First-principles data

1. orthorhombic GeSi5 in #44: r²SCAN a-axis length 3.873 Å, cell parameter along the b axis 11.62 Å, length of lattice vector c 5.477 Å, density 2.871 g/cm3, average nearest-neighbor distance 2.362 Å
2. hexagonal Cu4PtBa in #187: HSE volume per atom 17.7 Å^3/atom
3. Mg3Ga2O6 in R3m: GGA-PBEsol volume per atom 11.1 Å^3/atom
4. CdSbP in I212121: GGA-PBEsol electronic density of states near the Fermi level (within about 0.2 eV) 0.013 states/eV per atom, G_H 21.47 GPa, E_Hill 54.74 GPa, Poisson's ratio (Hill) 0.275, aggregate compressional wave velocity V_P 3.465 km/s, polycrystalline transverse sound velocity 1.932 km/s
5. tetragonal Ga2ZnRu in #123: PET-OMAD-S (machine-learned potential) (remark: doubtful: it relaxed to a cell whose proportions differ from the given one's by over 8%) compression modulus 150 GPa
6. trigonal InLuY2Mg2 in #164, +0.75% isotropic strain within the (0001) plane: OFR2 volume per atom 25.9 Å^3/atom
7. MgB2F8 in C2/m: vdW-DF2 volume per atom 11.8 Å^3/atom
8. monoclinic Ta2HfSc3P6 in #12: HSE volume per atom 17.3 Å^3/atom
9. hexagonal Zr4C2AsSe in #187: PET-MAD-S 1.6 (machine-learned potential) (remark: without LO-TO splitting) highest-frequency Γ mode without LO–TO splitting 506 cm^-1
10. trigonal Ga2YLaSi2 in #164, in the LaYGa2Al2 lattice: GGA-PBEsol ρ × λ parallel to the c axis 30.42 10⁻¹⁶ Ω m²
11. rhombohedral HgCd6S6Se in #160: r²SCAN electron band mass 0.12 m0
12. MnGaAl2 in I4/mmm: HSE magnetic moment per atom 0.89 μB/atom
13. rhombohedral AuCa2O2Br in #166, -4.5% biaxial strain parallel to (0001), zero out-of-plane strain: AM05 strain energy 40.24 meV/atom, avg. in-plane stress (+ = tension) -7.810 GPa
14. MoN in P63/mmc: MS2 volume per atom 10.0 Å^3/atom; vs observed: MoN (P63mc): volume = 10.01 Å³/atom (diffraction)
15. trigonal TiHf2O6 in #164: r2SCAN+D3(BJ) (remark: without LO-TO splitting) highest-frequency Γ mode without LO–TO splitting 589 cm^-1
16. monoclinic Ca5P8 in #12: PET-OMAD-S+D3(BJ) (machine-learned potential) formation enthalpy -0.99 eV atom⁻¹